{"formula": "GeSiO₄", "sg": "No. 150", "xc": "PBEsol+D3(BJ)", "theoretical E_gap [eV]": 3.59}
{"formula": "AgCuAl", "sg": "P3m1", "xc": "PBEsol", "mean atomic volume [Å³/atom]": 14.6}
{"formula": "CuSnF₆", "sg": "No. 148", "case": "under uniaxial strain of -2% in the [0001] direction", "xc": "PBEsol", "length of lattice vector a [angstrom]": 5.249, "lattice parameter c [angstrom]": 13.58, "crystal density [g cm⁻³]": 4.553, "⟨d_NN⟩ [angstrom]": 1.991, "d_min(Sn–first shell) [angstrom]": 1.990, "largest Sn–ligand distance in the first coordination shell [angstrom]": 1.990, "observed": "unstrained CuSnF6 (R-3): a = 5.13, c = 13.82 Å (diffraction)"}
{"formula": "HfCrN₂", "sg": "No. 123", "xc": "PBEsol", "net magnetic moment μ [μ_B/atom]": 0.72}
{"formula": "2H-VTe₂", "xc": "optB88-vdW", "net magnetic moment μ [μ_B/atom]": 0.30}
{"formula": "In₆Sn", "sg": "No. 12", "case": "+1.5% isotropic strain within the (001) plane", "xc": "PBEsol", "mean atomic volume [Å³/atom]": 26.0}
{"formula": "Ag3CuIn8", "sg": "C222", "case": "-4.5% biaxial strain in the (001) plane, other dimensions held", "xc": "PET-MAD-S 1.6 (machine-learned potential)", "strain energy [meV/atom]": 41.68, "mean in-plane stress σ_∥ (positive = tensile) [GPa]": -7.697}
{"formula": "HfZrPdPtSi₂", "sg": "No. 26", "xc": "revTPSS", "theoretical E_gap [eV]": 0.00}
{"formula": "MgCdAl₄O₈", "sg": "No. 216", "case": "+1.5% isotropic strain within the (001) plane", "xc": "SevenNet-0 (machine-learned potential)", "strain energy [meV/atom]": 2.422, "mean in-plane stress σ_∥ (positive = tensile) [GPa]": 2.506}
{"formula": "GaAlAsSb", "sg": "No. 160", "case": "+1.5% [0001] uniaxial strain, lateral dimensions fixed", "xc": "HSE06@PBE", "theoretical E_gap [eV]": 0.95}
{"formula": "ScAlO₃", "sg": "No. 221", "xc": "PBEsol", "lowest zone-center optical phonon frequency (negative if imaginary) [1/cm]": -249.1}
{"formula": "Ge₂As₂STe₄", "sg": "No. 8", "xc": "HSE06@PBE", "remark": "doubtful: the step to a band edge, which was taken from another method's bands, may not hold here", "theoretical E_g^dir [eV]": 0.387}
{"formula": "calcio-olivine (Ca₂SiO₄)", "case": "-3% isotropic strain within the (001) plane", "xc": "r2SCAN", "m_h* (harmonic average over directions) [mₑ]": 3.443, "strain energy [meV/atom]": 14.17, "mean in-plane stress σ_∥ (positive = tensile) [GPa]": -5.394}
{"formula": "Mg₃ZnO₄", "sg": "No. 65", "xc": "MACE-MPA-0 (machine-learned potential)", "isotropic shear modulus μ (Hill approximation) [GPa]": 96.07, "E_VRH [GPa]": 238.6, "relative energy E_rel (reference: C2/m structure) [meV/atom]": -0.54}
{"formula": "Fe₅Co₄Pt", "sg": "No. 123", "xc": "PBEsol", "mean atomic volume [Å³/atom]": 11.5}
{"formula": "HfTiS₄", "sg": "No. 164", "xc": "r²SCAN+D3(BJ)", "length of lattice vector a [angstrom]": 3.522, "lattice parameter c [angstrom]": 11.54, "crystal density [g cm⁻³]": 4.751, "⟨d_NN⟩ [angstrom]": 2.479, "d_min(Hf–first shell) [angstrom]": 2.513, "largest Hf–ligand distance in the first coordination shell [angstrom]": 2.513}
{"formula": "rhombohedral Bi₂Se₃", "case": "+1% isotropic strain within the (0001) plane", "xc": "PET-OMat-S+D3(BJ) (machine-learned potential)", "lowest zone-center optical phonon frequency (negative if imaginary) [1/cm]": 41.61}
{"formula": "HfGeSi₂O₈", "sg": "No. 119", "xc": "LAK", "CBM effective mass [mₑ]": 0.41}
{"formula": "VSnS₄", "sg": "No. 12", "xc": "LDA", "net magnetic moment μ [μ_B/atom]": 0.00}
{"formula": "Ni₃Zn₃Pb₂", "sg": "No. 25", "xc": "PBE", "formation energy from the elements [eV atom⁻¹]": 0.07}
{"formula": "CdHgZnTe₃", "sg": "No. 156", "case": "-3.6% isotropic strain within the (0001) plane", "xc": "PBE", "mean atomic volume [Å³/atom]": 33.0}
{"formula": "SnGeSiN4", "sg": "Pm", "case": "+3.6% shear strain between [010] and [001]", "xc": "PBE", "CBM effective mass [mₑ]": 0.26}
{"formula": "CuCr₄FeS₈", "sg": "No. 216", "xc": "LDA", "D(E) averaged from about 0.4 eV below to about 0.4 eV above E_F [states/eV per atom]": 0.378, "spin polarization around the Fermi energy [%]": 68.36, "maximum site-projected spin moment [μB]": 2.832, "observed": "ordered moment = 3.06 μB (powder, for Fe, neutron diffraction)"}
{"formula": "Pb₂TiFeO₆", "sg": "No. 123", "xc": "r²SCAN+rVV10", "D(E) averaged from about 0.2 eV below to about 0.2 eV above E_F [states/eV per atom]": 0.086, "spin polarization around the Fermi energy [%]": 55.66, "maximum site-projected spin moment [μB]": 3.144}
{"formula": "CaMgNH", "sg": "No. 119", "xc": "PET-MAD-S 1.6 (machine-learned potential)", "second-order elastic constant C44 [GPa]": 61.74, "ν_VRH": 0.198, "polycrystalline P-wave velocity [km/s]": 7.629, "aggregate shear-wave velocity V_S [km/s]": 4.681, "θ_D^el [K]": 650.2}
{"formula": "MnAu₂", "sg": "No. 139", "case": "+1.6% isotropic strain within the (001) plane", "xc": "PBEsol", "out-of-plane strain normal to (001) [%]": -1.911}
{"formula": "Al₅B₂As₇", "sg": "No. 160", "xc": "PBEsol", "CBM effective mass [mₑ]": 0.10}
{"formula": "BaPbHf₂O₆", "sg": "No. 123", "case": "under an applied pressure of 2.5 GPa", "xc": "HSE06@PBE", "theoretical E_g^dir [eV]": 5.027}
{"formula": "W₂SSeTe₂", "sg": "No. 156", "case": "under biaxial strain of +3% in the (0001) plane, other dimensions fixed", "xc": "r²SCAN+D3(BJ)", "remark": "without LO-TO splitting", "top zone-centre optical mode [1/cm]": 379}
{"formula": "CuFeSeTe", "sg": "No. 25", "xc": "LDA", "D(E) averaged from about 0.2 eV below to about 0.2 eV above E_F [states/eV per atom]": 0.830, "average Fermi velocity [10⁵ m/s]": 2.570, "spin polarization around the Fermi energy [%]": -20.71, "maximum site-projected spin moment [μB]": 2.398}
{"formula": "PbHgSe₂", "sg": "No. 156", "xc": "LDA", "mean atomic volume [Å³/atom]": 32.0}
{"formula": "Al₄Br₇", "sg": "No. 166", "xc": "LDA", "mean atomic volume [Å³/atom]": 28.6}